We ran DFT-LDA on the (110) surface of zinc-blende CuCl in F-43m (7.5 Å film) and found that its valence band maximum below the vacuum level is 5.54 eV.
When the (001) surface of TiO2 (P42/mnm) is measured, the ionisation energy is 7.36 eV (single crystal, (001) face, photoelectron spectroscopy). We ran DFT (PBE) on rutile titanium dioxide (001) in P42/mnm (5.9 Å slab) and found that its valence band maximum below the vacuum level is 6.88 eV.